Computed values

| compound | symmetry | system | functional | remark | result | measured |
|---|---|---|---|---|---|---|
| K5RbS6 | Amm2 | biaxially strained by -1.5% in the (100) plane | PBE | - | length of lattice vector a 6.074 Å; lattice constant b 14.76 Å; lattice constant c 8.480 Å; density 2.068 g/cc; average nearest-neighbour interatomic distance 2.672 Å; d_min(K–first shell) 3.132 Å | - |
| BiGeSb3Te7 | P3m1 | biaxially strained by +0.75% in the (0001) plane | r2SCAN+rVV10 | - | length of lattice vector a 4.328 Å; lattice constant c 23.98 Å; density 6.574 g/cc; average nearest-neighbour interatomic distance 3.029 Å; d_min(Sb–first shell) 3.010 Å; maximum distance from Sb to its first-shell neighbors 3.189 Å | - |
| CHfWZr | P-6m2 | - | r2SCAN | - | length of lattice vector a 3.126 Å; lattice constant c 15.47 Å; density 11.81 g/cc; average nearest-neighbour interatomic distance 2.412 Å; d_min(Zr–first shell) 3.090 Å; maximum distance from Zr to its first-shell neighbors 3.268 Å | - |
| B4Rh5 | P6_3/mmc | - | PBEsol | - | length of lattice vector a 3.314 Å; lattice constant c 20.09 Å; density 9.697 g/cc; average nearest-neighbour interatomic distance 2.119 Å | a = 3.306, c = 20.394 Å (hexagonal), density 9.6 g/cm³ (hexagonal, theoretical density) |
| CdCsSe3Y | Cmcm | - | PBEsol | - | length of lattice vector a 4.221 Å; lattice constant b 15.86 Å; lattice constant c 10.97 Å; density 5.165 g/cc; average nearest-neighbour interatomic distance 2.816 Å; d_min(Cd–first shell) 2.589 Å | a = 4.239, b = 15.819, c = 11.064 Å (153 K, diffraction, on the paper's own axes), density 5.114 g/cm³ (orthorhombic, 153 K, calculated from X-ray cell) |
| CuInP2Se6 | P-31c | +0.75% biaxial strain in the (0001) plane | PBE+D3(BJ) | - | length of lattice vector a 6.405 Å; lattice constant c 12.93 Å; density 5.161 g/cc; average nearest-neighbour interatomic distance 2.319 Å; d_min(Se–first shell) 2.217 Å; maximum distance from Se to its first-shell neighbors 2.217 Å | unstrained CuInP2Se6 (P-31c): a = 6.402, c = 13.358 Å (diffraction) |
| Mg2Cd3Zn3O8 | P3m1 | - | PBEsol | - | length of lattice vector a 3.354 Å; lattice constant c 22.04 Å; density 5.489 g/cc; average nearest-neighbour interatomic distance 2.004 Å; d_min(Cd–first shell) 2.152 Å; maximum distance from Cd to its first-shell neighbors 2.208 Å | - |
| LiO3Ta | R-3c | biaxially strained by +4.5% in the (0001) plane | r2SCAN | - | length of lattice vector a 5.420 Å; lattice constant c 13.30 Å; density 6.946 g/cc; average nearest-neighbour interatomic distance 2.028 Å; d_min(Ta–first shell) 2.001 Å; maximum distance from Ta to its first-shell neighbors 2.001 Å | unstrained LiO3Ta (R3c): density 7.454 g/cm³; unstrained LiO3Ta (trigonal, R-3c): a = 5.22, c = 13.763 Å |
| TiVSi2 | Pmm2 | - | r2SCAN | - | length of lattice vector a 3.440 Å; lattice constant b 7.477 Å; lattice constant c 8.469 Å; density 4.726 g/cc; average nearest-neighbour interatomic distance 2.527 Å; d_min(V–first shell) 2.496 Å | - |
| Ba2SrO3 | P-3m1 | at 4 GPa | PBE | - | length of lattice vector a 3.806 Å; lattice constant c 9.366 Å; density 5.797 g/cc; average nearest-neighbour interatomic distance 2.677 Å; d_min(O–first shell) 2.619 Å; maximum distance from O to its first-shell neighbors 2.735 Å | - |
| S4SnZr | - | two-dimensional crystal, uniaxial strain of +1% in the sheet plane, transverse to the shortest primitive vector | PBE | - | length of lattice vector a 3.672 Å; lattice constant b 6.541 Å; average nearest-neighbour interatomic distance 2.570 Å; thickness between the outermost atoms 2.916 Å; d_min(S–first shell) 2.566 Å; maximum distance from S to its first-shell neighbors 2.661 Å | - |
| ordered Cd0.25Zn0.75S0.5Se0.5 | P3m1 | external pressure of 2 GPa | PBE | - | length of lattice vector a 3.968 Å; lattice constant c 13.20 Å; density 4.898 g/cc; average nearest-neighbour interatomic distance 2.415 Å; d_min(Cd–first shell) 2.519 Å; maximum distance from Cd to its first-shell neighbors 2.582 Å | - |
| IrPt | R-3m | - | LDA | - | length of lattice vector a 2.741 Å; lattice constant c 13.28 Å; density 22.32 g/cc; average nearest-neighbour interatomic distance 2.721 Å | - |
| FeNdNi4 | P-6m2 | -1.2% uniaxial strain parallel to [0001] | PBEsol | - | length of lattice vector a 4.913 Å; lattice constant c 3.849 Å; density 8.973 g/cc; average nearest-neighbour interatomic distance 2.465 Å; d_min(Fe–first shell) 2.392 Å; maximum distance from Fe to its first-shell neighbors 2.392 Å | - |
| La2FeAlO6 | Fm-3m | - | PBEsol | doubtful: the run may have ended in a false, metastable or unconverged electronic or spin state | length of lattice vector a 7.676 Å; density 6.707 g/cc; average nearest-neighbour interatomic distance 2.049 Å; d_min(La–first shell) 2.714 Å; maximum distance from La to its first-shell neighbors 2.714 Å | - |
| Al2BMnTa3 | Fd-3m | - | PBE | - | length of lattice vector a 11.76 Å | - |